First-principles data

Task: estimate the MACE-MPA-0 (machine-learned potential) result for Zr₂V₂CuAg₃Ga₈ (space group Fmm2).
Answer: isotropic shear modulus μ (Hill approximation) 41.10 GPa, isotropic Young's modulus in the Voigt–Reuss–Hill (VRH) scheme 108.0 GPa, maximum phonon frequency at Γ (simulation cell) 213.5 cm^-1, ΔE_mix vs. P4mm ZrVCu₂Ga₄ and P4mm ZrVAg₂Ga₄ 9.453 meV atom⁻¹, ν (Hill average) 0.314 and longitudinal wave velocity of the polycrystalline aggregate 4.476 km s⁻¹

Q: What does r2SCAN0 give for CuBS₂ (space group I-42d)?
A: The calculated max. energy gap near EF is 3.646 eV and the calculated energy separation between the highest filled and lowest empty states is 3.646 eV.
In experiments on it, the band gap is 3.61 eV (powder, UV-Vis diffuse reflectance).

Q: What does r2SCAN meta-GGA give for RbPdF₆ (space group R-3m)?
A: The mean atomic volume is 15.8 Å3/atom.

Q: What does GGA-PBEsol give for the (010) surface of NbMoAl₆ (space group C2/m) (7.7 Å thick film)?
A: The E_vac − EF is 4.50 eV.

Task: estimate the MS0 result for the (100) surface of CuCN₂ (copper carbodiimide) (space group Cmcm) (7.4 Å thick film).
Answer: E_vac − EF 5.36 eV

Q: What does GGA-PBEsol give for the (001) surface of VGa₂Al₈ (space group P-1) (20.8 Å thick film)?
A: The mean distance to the closest neighbouring atom is 2.710 Å, the slab thickness between the outermost nuclei is 19.75 Å and the closest atom–atom distance is 2.678 Å.

Q: What does GGA-PBEsol give for Ga_{Al} (next to 8 Al and 4 Nb) in Ti₂NbAl₅ (space group I4/mmm) (on 1 of 25 sublattice sites)?
A: The mean density of states in a window of roughly ±0.4 eV centred on EF is 0.603 states/eV per atom.

Task: estimate the PET-OMat-S (machine-learned potential) result for the (001) surface of ZrNiSi (space group P4/nmm) (12.7 Å thick film).
Answer: surface energy γ 1.46 J m⁻²

Q: What does r2SCAN+rVV10 give for neutral V_{Rh} in Zr₄RuRh (space group P4/mmm) (24-atom supercell, elemental reference states) (remark: doubtful: it includes the strain energy of another functional's geometry)?
A: The defect formation enthalpy ΔHf is 2.46 eV.

Task: estimate the r2SCAN meta-GGA result for Co_{Fe} in FePd₅Sb (space group P4/mmm) (on 1 of 4 sublattice sites) (remark: doubtful: it includes the strain energy of another functional's geometry).
Answer: substitution energy E_sub 0.56 eV

Task: estimate the r2SCAN meta-GGA result for Ti₂SiAs₃ (space group P-4m2).
Answer: mean density of states in a window of roughly ±0.4 eV centred on EF 0.314 states/eV per atom

Task: estimate the HSE06 hybrid DFT result for the (010) surface of Zr₂Co₂Al (space group Immm) (15.6 Å thick film) (remark: doubtful: it includes the strain energy of another functional's geometry).
Answer: surface energy γ 2.16 J m⁻²

Q: What does GGA-PBEsol give for Hf₃Pt₂PdZnIn₂ (space group Amm2)?
A: The mean atomic volume is 18.0 Å3/atom.

Q: What does rVV10 give for the (11-20) surface of Ti₂AgAl₃ (space group P3m1) (8.7 Å thick film)?
A: The E_vac − EF is 3.93 eV.

Q: What does r2SCAN meta-GGA give for Re_{Al} in Heusler TiCo₂Al (on 1 of 8 sublattice sites)?
A: The mean density of states in a window of roughly ±0.4 eV centred on EF is 0.347 states/eV per atom, the degree of spin polarisation around EF is 85.70 %, the net spin magnetization integrated over the cell is 12 μB and the maximum atom-resolved spin moment is 1.228 μB.

Task: estimate the HSE06 hybrid DFT result for Mo_{Mn} in orthorhombic MnAl₆ (on 1 of 4 sublattice sites).
Answer: mean density of states in a window of roughly ±0.4 eV centred on EF 0.223 states/eV per atom

Q: What does GGA-PBEsol give for vanadium substituting for iron (next to 8 Fe) in D03 triiron silicide (on 1 of 24 sublattice sites)?
A: The lattice parameter a is 5.523 Å, the average distance from the dopant site to its 8 nearest neighbors is 2.384 Å and the change in average atomic volume is -0.242 %.

Task: estimate the HSE06 hybrid DFT result for rhombohedral bismuth ferrite.
Answer: calculated max. energy gap near EF 3.352 eV, calculated energy separation between the highest filled and lowest empty states 3.352 eV and maximum atom-resolved spin moment 4.120 μB
As measured, BiFeO3 (R3c) has an ordered moment of 3.75 μB (R3c, for Fe).

Task: estimate the r2SCAN meta-GGA result for Cu₄AuSn (space group C2) (remark: doubtful).
Answer: ΔE_mix vs. R32 Au₅Sn and R32 Cu₅Sn -19.03 meV atom⁻¹

Q: What does optB88-vdW give for the (110) surface of Mn₂Au₃Al (space group P4mm) (9.5 Å thick film)?
A: The magnetic moment per atom is 1.38 μB per atom.

Task: estimate the GGA-PBEsol result for Co substituting for Cu (site 6 of 6) in Ti3Cu6Al (space group Amm2) (8.33% Co).
Answer: mean density of states in a window of roughly ±0.4 eV centred on EF 0.684 states/eV per atom, net spin magnetization integrated over the cell 0.002 μB and maximum atom-resolved spin moment 0.002 μB

Task: estimate the DD-RSH-CAM result for FrInO2 (space group I-42d).
Answer: calculated max. energy gap near EF 4.502 eV and calculated energy separation between the highest filled and lowest empty states 4.502 eV

Task: estimate the r2SCAN meta-GGA result for a neutral Bi vacancy in MgZr6Bi2 (space group P31m) (27-atom cell, from the pure elements).
Answer: defect formation enthalpy ΔHf 3.87 eV

Q: What does GGA-PBEsol give for Sr₂SnS₃ (space group C2/c)?
A: The isotropic shear modulus μ (Hill approximation) is 27.98 GPa, the isotropic Young's modulus in the Voigt–Reuss–Hill (VRH) scheme is 70.76 GPa, the ν (Hill average) is 0.265, the longitudinal wave velocity of the polycrystalline aggregate is 4.593 km s⁻¹ and the transverse acoustic velocity vT in polycrystalline form is 2.598 km s⁻¹.